DFT results

At the GW (G0W0@r2SCAN) level, Mo3S5Se (R3) (with the lattice vectors of Sn3S5Se) shows a calculated minimum direct band gap of 1.165 eV. According to DFT-LDA, beta-MoSi2 (P6_222) (ε_[11-20] = -1%, uniaxial) (remark: doubtful: the gap is so narrow that the bands may be crossed or inverted) has a calculated minimum direct band gap of 0.522 eV. At the HSE06 hybrid DFT level, Al7N3Sb2As2 (P1) shows a calculated minimum direct band gap of 1.492 eV and a median photon energy hν for optical transitions of 4.646 eV. At the DD-RSH-CAM level, C6Al2Cl10N2S4 (P-1) (at 1.5 GPa) shows a calculated minimum direct band gap of 2.295 eV. At the r2SCAN meta-GGA level, Hg3PbS2Se2 (Cmm2) shows a calculated minimum direct band gap of 0.986 eV. At the GLLB-SC level, Ga7AlTe2Se6 (P3m1) (-2% uniaxial strain along [1-100]) shows a calculated minimum direct band gap of 1.472 eV. At the r2SCAN0 level, Cu6V2S4TeSe3 (Cm) (under biaxial strain of +0.5% in the (001) plane) shows a calculated minimum direct band gap of 2.644 eV. At the evGW0@r2SCAN level, NiAs-type BaO (P63/mmc) (-1.6% biaxial strain in the (11-20) plane) shows a calculated minimum direct band gap of 3.954 eV and a median photon energy hν for optical transitions of 9.403 eV. Measurements on unstrained BaO (NaCl type, Fm-3m) find a smallest direct gap of 3.98 eV (single crystal, 2 K, direct gap at X point). According to HSE06 hybrid DFT, TlHF2 (R-3m) has a calculated minimum direct band gap of 5.707 eV, a harmonic mean of the directional hole effective masses of 3.187 m_e, an arithmetic mean of the Voigt and Reuss shear moduli of 3.51 GPa, an E_VRH of 9.97 GPa, a Poisson's ratio (Voigt–Reuss–Hill average) of 0.420 and an aggregate compressional wave velocity VP of 2.258 km s⁻¹. At the DD-PBE0 level, ScInGaAlO6 (R3) shows a calculated minimum direct band gap of 4.840 eV. According to PBEsol+U+D3(BJ), SrCu2O2 (I4_1/amd) (under biaxial strain of +2% in the (100) plane) has a calculated minimum direct band gap of 1.883 eV. Experimentally, unstrained SrCu2O2 (tetragonal, I41/amd) has a band gap of 3.3 eV (direct). At the DSH level, CsPbInCl6 (P312) (under biaxial strain of -1.5% in the (0001) plane) shows a calculated minimum direct band gap of 6.531 eV. At the HSE06@PBE level, RbGaBr6 (P1) shows a calculated minimum direct band gap of 3.437 eV. According to HSE06+D3(BJ), CBr2OS (P21/c) (on the lattice of CCl2OS) has a calculated minimum direct band gap of 3.796 eV, an arithmetic mean of the Voigt and Reuss shear moduli of 6.96 GPa, an E_VRH of 18.10 GPa and a Poisson's ratio (Voigt–Reuss–Hill average) of 0.300. According to DFT (PBEsol), X2-Y2SiO5 (under biaxial strain of +1.5% in the (010) plane) has a calculated minimum direct band gap of 4.748 eV. Experiment gives unstrained Y2SiO5 (C2/c) an optical gap of 6.69 eV (8 K). According to HSE06+D3, C2H8ClN5O (P-1) (P = 2 GPa) has a calculated minimum direct band gap of 5.898 eV. According to CAM-B3LYP, Ba2BiTaO6 (C2/m) (+1.5% [001] uniaxial strain, lateral dimensions fixed) has a calculated minimum direct band gap of 6.430 eV and a median photon energy hν for optical transitions of 11.37 eV. When Ba2BiTaO6 (R-3) is measured, the band gap is 3.2 eV (film, 40 nm, optical absorption). According to HSE06 hybrid DFT, Ga2B3N5 (Cm) (under biaxial strain of -0.75% in the (010) plane) has a calculated minimum direct band gap of 5.186 eV, an energy difference ΔE with respect to the unstrained lattice of 2.403 meV/atom and an average in-plane stress (σxx + σyy)/2 (tensile > 0) of -5.866 GPa. At the vdW-DF level, paraelectric thiourea (CH4N2S) (P = 6 GPa) shows a calculated minimum direct band gap of 3.070 eV. At the HSE06 hybrid DFT level, Sr2CuSb (Fm-3m) (with the lattice vectors of Sr2AuSb) shows a calculated minimum direct band gap of 0.586 eV. According to HSE06 hybrid DFT, Cd4Pb3S6Se (R3m) (with the lattice vectors of Cd4Hg3S6Se) has a calculated minimum direct band gap of 1.751 eV. At the HSE06 hybrid DFT level, LuTaO4 (I4_1/a) shows a calculated minimum direct band gap of 6.141 eV. At the DFT-LDA level, C20H17N3O3 (P1) (P = 1.5 GPa) shows a calculated minimum direct band gap of 2.883 eV. According to mBJ, Mg5B3O9F (Cm) has a calculated minimum direct band gap of 6.983 eV.